Compound; Space group; measured; Theory; Result
HfNi12Ga3; Im-3m; -; r2SCAN meta-GGA; formation energy per atom -0.32 eV/atom
Sn4SeS3; Pm; SnS0.75Se0.25 (alloy, orthorhombic, Pnma): smallest direct gap = 1.2 eV (film, UV-Vis transmission); HSE06 hybrid DFT; "calculated minimum direct band gap 1.44 eV; calculated energy gap including spin-orbit interaction 1.00 eV"